PBEsol+D3(BJ) run on MgAl2As2 [R-3m] finished: volume = 20.6 Å³ per atom
DFT (r2SCAN) run on zinc-blende ZnTe, -1.5% strain applied along the [110] axis finished: volume = 28.1 Å³ per atom; vs measured: unstrained ZnTe (F-43m): volume = 28.22 Å³/atom (diffraction)